- Co5 Ge1 (P2/m, no. 10): DFT-HSE06 calculated energy gap 0.0 eV
- Al5 In1 P6 (C222, no. 21): DFT-HSE06 calculated energy gap 2.3 eV
- B1 Gd2 (R-3m, no. 166): PBEsol+U calculated energy gap 0.0 eV
- C2 Ga2 V3 W1 (P3m1, no. 156): DFT-HSE06 calculated energy gap 0.0 eV
- Ba1 O6 Ta2 (P-31m, no. 162): DD-r²SCANH calculated energy gap 7.0 eV; vs lab value: Ba1 O6 Ta2 (orthorhombic): band gap 4.1 eV
- Al3 In4 P7 (R3m, no. 160): RS-DDH calculated energy gap 2.0 eV
- Cr2GaC (R3m): DFT-HSE06 calculated energy gap 0.0 eV; vs lab value: Cr2GaC (Cr2AlC type, P63/mmc): band gap 0 eV (a metal, no gap)
- B2 Ba1 Ga2 O7 (R32, no. 155): DD-RSH-CAM calculated energy gap 8.4 eV
- Ag1 Pt1 (P4/mmm, no. 123), 3 + 3 superlattice: HSEsol+SOC calculated energy gap 0.0 eV
- Cu2 O2 Pb1 (C2/c, no. 15): WC calculated energy gap 0.6 eV; vs lab value: band gap 1.7 eV (powder, optical measurement)
- Br2 Cd3 Cl1 Sb1 (Pm, no. 6): evGW@r²SCAN calculated energy gap 1.6 eV
- chalcopyrite MgGeAs2: HSEsol calculated energy gap 1.4 eV